MoCo2Al [P4/mmm, tetragonal] / SevenNet-0 (machine-learned potential) / energy of formation -0.22 eV/atom
Sr2HfZrO6 [P4/m, tetragonal] / MACE-MPA-0 (machine-learned potential) / energy of formation -3.46 eV/atom
SnGe3Si2N8 [Pm, monoclinic] / PBE+D3(BJ) (remark: doubtful: it includes the strain energy of another functional's geometry) / energy of formation -0.30 eV/atom
Ga2ScB3N6 [P3m1, trigonal] / WC (remark: doubtful: it includes the strain energy of another functional's geometry) / energy of formation -0.57 eV/atom
CoNiCuIn [F-43m, cubic] / revPBE (remark: doubtful: it includes the strain energy of another functional's geometry) / energy of formation 0.26 eV/atom
Al3NAs2 [Imm2, orthorhombic] / PET-OMat-S (machine-learned potential) / energy of formation -0.60 eV/atom
PtNiCu2 [Cm, monoclinic] / r²SCAN (remark: doubtful: it includes the strain energy of another functional's geometry) / energy of formation -0.05 eV/atom
EuPt2C2 [Fddd] / PBE+U / energy of formation 0.33 eV/atom
TiSiC2 [P3m1, trigonal] / PW91 (remark: doubtful: it includes the strain energy of another functional's geometry) / energy of formation -0.20 eV/atom
LaIn2BO6 [R32, rhombohedral] / PBE / energy of formation -1.94 eV/atom
Rh2NiCu2Al5 [C2/m, monoclinic] / LAK (remark: doubtful: it includes the strain energy of another functional's geometry) / energy of formation -0.55 eV/atom
Sc4InN5 [C2/m, monoclinic] / optB88-vdW (remark: doubtful: it includes the strain energy of another functional's geometry) / energy of formation -1.90 eV/atom
HfTiO4 [P-4m2, tetragonal] / PBE (remark: doubtful: it includes the strain energy of another functional's geometry) / energy of formation -3.08 eV/atom; vs experiment: HfTiO4 (orthorhombic alpha-PbO2 type, disordered, Pbcn): formation enthalpy -2034 kJ/mol (powder, 298 K, oxide-melt solution calorimetry with tabulated oxide enthalpies)
HfMoN2 [P-6m2] / PBEsol (remark: doubtful: it includes the strain energy of another functional's geometry) / energy of formation -1.07 eV/atom
PbHgF3 [R3c, rhombohedral] / PET-MAD-S 1.6 (machine-learned potential) / energy of formation -1.86 eV/atom
InSc3N4 [P-6m2, hexagonal] / SevenNet-l3i5 (machine-learned potential) / energy of formation -1.31 eV/atom
PtPdSi [F-43m, cubic] / PBE / energy of formation 0.01 eV/atom
Ca3ZrSn2O9 [Cmmm, orthorhombic] / r2SCAN+rVV10 (remark: doubtful: it includes the strain energy of another functional's geometry) / energy of formation -2.80 eV/atom
RbKLa2Se4 [C2/m] / rev-vdW-DF2 (remark: doubtful: it includes the strain energy of another functional's geometry) / energy of formation -1.84 eV/atom
SnSeTe [P63mc, hexagonal] / LDA (remark: doubtful: it includes the strain energy of another functional's geometry) / energy of formation -0.06 eV/atom
Pd2Ni2SiGe3 [Pm, monoclinic] / MACE-MPA-0 (machine-learned potential) / energy of formation -0.40 eV/atom
In2Al4N3Sb3 [P3m1, trigonal] / rVV10 / energy of formation -0.27 eV/atom
Fe3SO6 [R3] / rSCAN (remark: doubtful: it includes the strain energy of another functional's geometry) / energy of formation -1.25 eV/atom
PbSiSb2 [R3m, rhombohedral] / rev-vdW-DF2 / energy of formation 0.27 eV/atom